Simulation summary

With DFT (r2SCAN), we obtain for AsHS₂ (space group No. 33) a theoretical band gap of 2.87 eV. Calculations on Ba₂YGaTe₅ (space group No. 36) with hybrid DFT (HSE06) yield a theoretical band gap of 1.15 eV. In experiments on it, the band gap is 1.08 eV (powder, diffuse reflectance). With hybrid DFT (HSE06), we obtain for SrAg₂GeS₄ (space group No. 121) a theoretical band gap of 1.36 eV. Measurements on it find a band gap of 1.73 eV (tetragonal Ag2BaGeS4 type, powder, diffuse reflectance). With hybrid DFT (HSE06), we obtain for AgGaSeS (space group No. 24) a theoretical band gap of 1.83 eV. Measurements on AgGaSeS (alloy, I-42d) find a band gap of 2.33 eV (nanostructure, UV-vis absorption edge extrapolation). Calculations on TbFeB (space group No. 62) with DFT (r2SCAN) (remark: 4f levels left out) yield a theoretical band gap of 0.00 eV. With hybrid DFT (HSE06), we obtain for barium hexatitanate (space group No. 2) a theoretical band gap of 4.38 eV. With DFT (r2SCAN), we obtain for Fe₃Pd₄Cu (space group No. 123) a theoretical band gap of 0.00 eV. Calculations on K₃EuV₂O₈ (space group No. 11) with hybrid DFT (HSE06) yield a theoretical band gap of 3.22 eV. With r2SCANh, we obtain for KTaS₅ (space group No. 14) a theoretical band gap of 2.39 eV. With hybrid DFT (HSE06), we obtain for delafossite CuRhO₂ (space group No. 166) a theoretical band gap of 2.25 eV. Experimentally, CuRhO2 (R-3m) has an optical gap of 1.9 eV (roughly, at an unstated temperature, by diffuse reflectance, on a powder). Calculations on BiCuMg₃₀O₃₂ (space group No. 123) with hybrid DFT (HSE06) yield a theoretical band gap of 3.54 eV. Calculations on Ba₃Y₂O₆ (space group No. 139) with r2SCAN0 yield a theoretical band gap of 4.91 eV. Calculations on ZnIn₂SnP₄ (space group No. 82) with r2SCANh yield a theoretical band gap of 1.58 eV. Calculations on BaAl2Te4 (space group P4/nbm) with r2SCAN+rVV10 yield a theoretical band gap of 1.93 eV. Calculations on Zn8Te7Se (space group P-42m) with hybrid DFT (HSE06) yield a theoretical band gap of 2.22 eV. With hybrid DFT (HSE06), we obtain for Cu₂CdSiS₄ (space group No. 31) a theoretical band gap of 2.38 eV. Measurements on Cu2CdSiS4 (Pmn21) find an optical gap of 2.52 eV (at an unstated temperature, by diffuse reflectance spectroscopy). With hybrid DFT (HSE06), we obtain for YAlN₂ (space group No. 26) a theoretical band gap of 2.66 eV. Calculations on Tl2Ba3O6 (space group I4/mmm) with hybrid DFT (HSE06) yield a theoretical band gap of 0.09 eV. With DFT (r2SCAN), we obtain for HoRh₂Ge₂ (space group No. 139) (remark: 4f levels left out) a theoretical band gap of 0.00 eV. Calculations on Rb₂Cd₁₇ (space group No. 166) with DFT (r2SCAN) yield a theoretical band gap of 0.00 eV. With hybrid DFT (HSE06), we obtain for MgP₂ (space group No. 98) a theoretical band gap of 1.98 eV. Calculations on Cs3Cr2Br9 (space group P63/mmc) with hybrid DFT (HSE06) yield a theoretical band gap of 3.06 eV. With an optimally tuned hybrid with spin-orbit coupling, we obtain for Na₂GeTeO₆ (space group No. 163) a theoretical band gap of 6.32 eV. With hybrid DFT (HSE06), we obtain for MnPt₂Se₆ (space group No. 12) a theoretical band gap of 0.70 eV. With DD-RSH-CAM with spin-orbit coupling, we obtain for La₃InTe₆ (space group No. 11) a theoretical band gap of 0.94 eV. Calculations on Na3CaFeO4 (space group P-1) with r2SCAN+U yield a theoretical band gap of 2.77 eV. Calculations on Zn₂SnGeP₄ (space group No. 82) with r2SCANh yield a theoretical band gap of 1.94 eV. Calculations on pyrite-type MgSe₂ with G0W0 with spin-orbit coupling yield a theoretical band gap of 3.23 eV. With r2SCANh, we obtain for Ga₂BiP (space group No. 122) a theoretical band gap of 0.63 eV. With hybrid DFT (HSE06), we obtain for Cd2ZnO3 (space group Imm2) a theoretical band gap of 1.26 eV. With DD-r2SCANH, we obtain for melilite-type Nd₂Be₂SiO₇ (remark: 4f levels left out) a theoretical band gap of 8.11 eV. Calculations on K2Ga2Sb2O7 (space group P-3m1) with DFT (r2SCAN) yield a theoretical band gap of 3.71 eV.